{"compound": "rock-salt NaF", "space_group": "Fm-3m", "method": "PBEsol+D3(BJ)", "cell volume per atom [Å3/atom]": 11.9, "lab value": "volume 12.44 Å³/atom (303 K, diffraction)"}
{"compound": "Pb2SSe", "space_group": "#59", "system": "under 1.5 GPa pressure", "method": "rVV10", "cell volume per atom [Å3/atom]": 28.1}